Q: What does PBE+D3(BJ) give for orthorhombic NbMo₃Se₈ [Pmm2, #25]?
A: The formation energy is -0.72 eV per atom.

Task: estimate the GGA-PBEsol result for GaAlPAs [Pmm2].
Answer: hole mass (harmonic mean over directions) 0.219 m_e

Q: What does GGA-PBE give for tetragonal Na₆AsPSe₈ [P-4, #81] (+1.5% (001) biaxial strain)?
A: The calculated band gap is 0.75 eV.

Task: estimate the PBEsol+D3(BJ) result for rhombohedral GaAlNP [R3m, #160] (at p = 10 GPa).
Answer: volume 13.8 Å³ per atom

Task: estimate the r²SCAN result for hexagonal NbWMo₂Se₈ [P-6m2, #187] (remark: doubtful: it includes the strain energy of another functional's geometry).
Answer: formation energy -0.75 eV per atom

Q: What does GW (G₀W₀@PBE) give for rock-salt CaSe [Fm-3m] (+1.2% uniaxial strain along [111])?
A: The calculated smallest direct gap is 4.609 eV.
Experiment gives unstrained CaSe (NaCl type, Fm-3m) a smallest direct gap of 4.9 eV (single crystal, 2 K, direct gap at X point).

Task: estimate the vdW-DF2 result for ZnSiN2 [R-3m].
Answer: elastic constant C13 42.46 GPa, elastic constant C33 356.2 GPa, elastic constant C44 6.97 GPa, Poisson's ratio (Hill average) 0.357, longitudinal speed of sound in a polycrystal 7.000 km/s and transverse speed of sound in a polycrystal 3.301 km/s

Task: estimate the r²SCAN result for inverse perovskite Ca₃PbO.
Answer: volume 22.8 Å³ per atom
As measured, it has a volume of 22.77 Å³/atom (diffraction).

Task: estimate the rSCAN result for B2NSb [Cmm2] (remark: doubtful: it includes the strain energy of another functional's geometry).
Answer: formation energy 0.61 eV per atom

Task: estimate the GGA-PBE result for orthorhombic ordered Na₀.₅Li₀.₅C [Imm2, #44] (+1% (010) biaxial strain).
Answer: volume 15.6 Å³ per atom

Task: estimate the GGA-PBE result for ilmenite CdTiO₃.
Answer: calculated smallest direct gap 3.159 eV
In the lab, CdTiO3 (R-3) shows a band gap of 4.03 eV (film, 174.85 nm, UV-Vis transmission).

Q: What does mBJ give for 15R-ZnS ([1-100], [0001] shear strain component = +2.25%)?
A: The calculated smallest direct gap is 3.793 eV.
Experimentally, unstrained ZnS (β, F-43m) has a band gap of 3.6 eV (0 K).

Q: What does r²SCAN give for cubic KLaHfTiO₆ [F-43m, #216] (remark: doubtful)?
A: The mean electron effective mass is 0.67 electron masses.

Q: What does mBJ give for Ga4Cl7 [R-3m]?
A: The hole mass (harmonic mean over directions) is 3.479 m_e.

Task: estimate the PET-MAD-S 1.6 (machine-learned potential) result for Au3La [Fm-3m].
Answer: lowest optical phonon at the zone centre (negative if imaginary) 63.94 cm⁻¹

Task: estimate the r²SCAN result for monoclinic ordered Mg₀.₅Cd₀.₂₅Zn₀.₂₅O [Cm, #8].
Answer: mean electron effective mass 0.27 electron masses

Task: estimate the MACE-MPA-0 (machine-learned potential) result for monoclinic ordered Na₀.₇₅Li₀.₂₅AlO₂ [C2, #5] (remark: without LO-TO splitting).
Answer: highest zone-center phonon frequency 848 cm⁻¹

Task: estimate the rigid-ion Morse (force field) result for rhombohedral ordered Mg₀.₆Zn₀.₄O [R-3m, #166] (-1% strain applied along the [1-100] axis).
Answer: energy relative to the unstrained cell 0.793 meV/atom and uniaxial stress, positive in tension -2.729 GPa

Task: estimate the rSCAN result for trigonal Zn₃S₂Te [P3m1, #156].
Answer: calculated smallest direct gap 0.848 eV

Task: estimate the GGA-PBE result for B1 NaBr (at p = 6 GPa).
Answer: lattice constant a 5.660 Å, density 3.770 g/cm³, mean distance to the nearest neighbour 2.830 Å, shortest distance from Br to its first shell of neighbours 2.830 Å, longest distance from Br to its first shell of neighbours 2.830 Å and change in volume -17.80 %
Experimentally, NaBr (Fm-3m) at ambient pressure has a density of 3.26 g/cm³ (298 K). Experimentally, NaBr (rock salt, Fm-3m) at ambient pressure has a = 5.95 Å (X-ray diffraction).

Q: What does PET-MAD-S 1.6 (machine-learned potential) give for rocksalt CdTe?
A: The elastic Debye temperature is 209.6 K.
In the lab, CdTe (F-43m) shows a Debye temperature of 164 K (from elastic constants).

Task: estimate the DFT-LDA result for GaAlSb2 [P-4m2].
Answer: volume 28.3 Å³ per atom

Q: What does GGA-PBEsol give for orthorhombic K₂TaVO₆ [Amm2, #38] (-2.25% (001) biaxial strain)?
A: The longest distance from K to its first shell of neighbours is 2.828 Å and the strain normal to the (001) plane is 1.718 %.

Q: What does r2SCAN+rVV10 give for rhombohedral GaTaC₂ [R3m, #160]?
A: The volume is 13.4 Å³ per atom.